Simulation summary

| Compound | Symmetry | Case | Method | Remark | Result | lab value |
|---|---|---|---|---|---|---|
| neodymium(III) phosphate (NdPO4) | P21/c, #14 | - | RPBE | - | G_iso 45.2 GPa; effective isotropic Young modulus Y 117 GPa; ν_iso 0.293; single-crystal elastic constant C11 213 GPa; single-crystal elastic constant C12 68.1 GPa; single-crystal elastic constant C13 74.4 GPa | shear modulus = 61 GPa (polycrystal), Young's modulus = 157 GPa (polycrystal) |
| ScPd | Pm-3m | - | revPBE+D3 | - | unit-cell parameter a 3.246 Å | a = 3.283 Å (CsCl type) |
| gadolinium(III) nitride (GdN) | Fm-3m, #225 | - | vdW-DF-cx | - | magnetic moment per atom 3.50 μ_B/atom | saturation moment per atom = 3.3 μB (0 K) |
| scheelite-type strontium molybdate(VI) | - | - | HSE06+D3 | - | unit-cell parameter a 5.368 Å; lattice constant c 11.873 Å | a = 5.396, c = 12.025 Å |
| C15 LuFe2 | Fd-3m | - | revPBE+D3 | - | unit-cell parameter a 7.049 Å | a = 7.218 Å (MgCu2 type) |
| EuCd2P2 | P-3m1, #164 | - | DFT (PBEsol) | - | magnetic moment per atom 1.40 μ_B/atom | saturation moment per atom = 1.38 μB (trigonal CaAl2Si2-type, 1.8 K, magnetometry) |
| CuCd(SeO3)2 | P21/c, #14 | - | SCAN | - | enthalpy of formation -1.00 eV per atom | - |
| Ta4AlC3 MAX phase | - | - | MS2 | - | volume per atom 12.6 Å^3/atom | volume = 12.64 Å³/atom (293 K, diffraction) |
| La4FeSb2S10 | Pbcm, #57 | - | revPBE | - | unit-cell parameter a 15.278 Å; lattice parameter b 7.739 Å; lattice constant c 13.371 Å | a = 15.066, b = 7.59, c = 13.341 Å (293 K, diffraction, on the paper's own axes) |
| TiNiSb | F-43m, #216 | - | vdW-DF3-opt2 | - | unit-cell parameter a 5.911 Å | a = 5.878 Å (diffraction) |
| BaFeSi4O10 | P4/ncc | - | optB88-vdW | in its own antiferromagnetic order | magnetic moment per atom 0.00 μ_B/atom | - |
| monoclinic GeP | C2/m | - | r2SCAN meta-GGA | - | volume per atom 22.6 Å^3/atom | volume = 20.75 Å³/atom (90 K, diffraction) |
| Be3Mn4Si3O12S | P-43n, #218 | - | r2SCAN meta-GGA | in its own antiferromagnetic order | magnetic moment per atom 0.00 μ_B/atom | - |
| ammonium chloride phase III | - | - | BEEF-vdW | - | enthalpy of formation -0.55 eV per atom | NH4Cl (sal ammoniac, Pm-3m): formation enthalpy = -75.15 kcal/mol |
| rock salt lithium hydride | - | - | BLYP | - | top Γ-point phonon frequency ν_max with the long-range dipole-dipole (LO-TO) correction 1091 cm⁻¹; Γ-point LO phonon wavenumber 1091 cm⁻¹ | zone-centre LO phonon = 1109 cm⁻¹ (7Li isotope, infrared reflectivity) |
| huanzalaite (magnesium wolframate) | - | - | r2SCAN+rVV10 | the highest of several in any direction | Γ-point LO phonon wavenumber 929 cm⁻¹ | - |
| elemental rhodium (Rh) | Fm-3m, #225 | - | r2SCAN0 | - | single-crystal elastic constant C33 501 GPa; single-crystal elastic constant C44 224 GPa; single-crystal elastic constant C66 224 GPa | C44 = 184.1 GPa (single crystal, 300 K) |
| AlSb | F-43m | - | vdW-DF-cx | - | unit-cell parameter a 6.171 Å | a = 6.136 Å (sphalerite, 298 K) |
| HfAu | P4/nmm, #129 | - | rev-vdW-DF2 | - | enthalpy of formation -0.57 eV per atom | - |
| Ba6SbB3S12 | P21/c | on the r2SCAN+rVV10 structure | G0W0 from HSE06 | - | computed smallest direct gap 4.18 eV | - |
| CsCdInTe3 | C2/c, #15 | - | r2SCAN+D4 | - | unit-cell parameter a 12.653 Å; lattice parameter b 12.653 Å; lattice constant c 24.606 Å; beta 97.39 degrees | - |
| pyrochlore neodymium zirconium oxide | - | - | r2SCAN0 | 4f levels left out | computed smallest direct gap 6.36 eV | - |
| tetragonal CsPb2Br5 | I4/mcm | - | vdW-DF3-opt2 | - | bulk modulus B_0 19 GPa | bulk modulus = 11.5 GPa (tetragonal layered, high-pressure diffraction) |
| hexagonal close-packed thulium | - | - | optB86b-vdW | - | longitudinal sound speed 3.08 km/s; speed of sound (shear) 1.83 km/s; Debye characteristic temperature 195 K | longitudinal speed of sound = 3.009 km/s (293 K), transverse speed of sound = 1.77 km/s, Debye temperature = 200 K (low-temperature limit) |